GaAlN2 (space group R3m), (11-20) surface, 9.4 Å film
functional: HSE
computed bandgap: 3.28 eV

CaFCl(11-20) surface (space group P6_3/mmc), 7.9 Å slab
functional: GGA-PBE
computed bandgap: 5.30 eV

wolframite TaInO4(001) surface (space group P2/c), 10.4 Å slab
functional: optB88-vdW
computed bandgap: 2.66 eV

Y2O2Te(100) surface (space group I4/mmm), 7.8 Å slab
functional: HSE
computed bandgap: 1.39 eV

rock-salt CaTe
functional: LAK
computed bandgap: 2.21 eV
experiment: optical gap 4.1 eV

MoOS (space group P4/nmm), nanosheet, 2-layer
functional: GGA-PBE
computed bandgap: 0.00 eV

β-Ge3N4 (space group P63/m)
functional: GGA-PBEsol
computed bandgap: 1.83 eV

zinc-blende CdSe(110) surface, 17.2 Å slab
functional: HSE06@PBE
computed bandgap: 1.77 eV
experiment: bulk CdSe (sphalerite, F-43m): band gap 1.7 eV (300 K, direct)

Hg2Cd2SeTe3 (space group P3m1)
functional: AM05
computed bandgap: 0.00 eV

scheelite-type MoPbO4(001) surface, 12.0 Å slab
functional: HSE06@PBE
computed bandgap: 3.84 eV

GaIn2AsP2(010) surface (space group Cc), 12.3 Å slab
functional: r2SCAN+D3(BJ)
computed bandgap: 1.35 eV

Bi2Sb2Se3Te3 (space group Pm), nanosheet, 2-layer
functional: HSEsol
computed bandgap: 0.76 eV

Sr2PdZnSi6 (space group Cm), (010) surface, 8.8 Å film
functional: WC
computed bandgap: 0.00 eV

GaAl3As3Bi (space group R3m)
functional: HSE
computed bandgap: 0.18 eV

CoAgAl (space group P3m1), (11-20) surface, 4.2 Å film
functional: r²SCAN
computed bandgap: 0.00 eV

ordered Sc0.5In0.5N (space group P-4m2)
functional: DFT-LDA
computed bandgap: 1.42 eV